DFT results

Heusler Pd2TiSn (space group Fm-3m); RPBE; lattice constant a 6.522 angstrom [measured: a = 6.335 Å (cubic MnCu2Al-type full Heusler, 300 K, powder XRD)]
cubic EuF2; PBE+D3 (remark: the same as its TO mode, since it is a metal in this method); longitudinal-optical (LO) phonon frequency at the Brillouin zone center 169 1/cm [measured: zone-centre LO phonon 347 cm⁻¹ (fluorite, 298 K)]
BaLa2In2Se7 (space group Pbam), lattice parameters and atomic positions from r2SCAN+rVV10; G0W0 from HSE06; calculated band gap 1.9 eV
stannite Cu2CoSnS4; HSE06+D3 (remark: D3 may have made this false); V/N 19 Å³ per atom [measured: volume 19.63 Å³/atom (diffraction)]
AlCl3 (space group C2/m); HSEsol; lattice constant a 5.912 angstrom; unit cell dimension b 10.239 angstrom; lattice parameter c 6.592 angstrom; unit cell parameter beta 106.73 deg [measured: a = 5.914, b = 10.234, c = 6.148 Å (diffraction structure refinement, on the paper's own axes)]
tetragonal BiOCl (space group P4/nmm); PBE; calculated smallest direct gap 3.07 eV [measured: smallest direct gap 3.5 eV (298 K, optical absorption)]
M'-YTaO4; r2SCAN+rVV10; ΔHf -3.6 eV per atom [measured: formation enthalpy -2067 kJ/mol (M' monoclinic, powder, 298 K, oxide melt solution calorimetry with literature oxide enthalpies)]
MgGa2S4 (space group C2/c); RPBE; lattice constant a 13.328 angstrom; unit cell dimension b 23.129 angstrom; lattice parameter c 6.540 angstrom; unit cell parameter beta 107.95 deg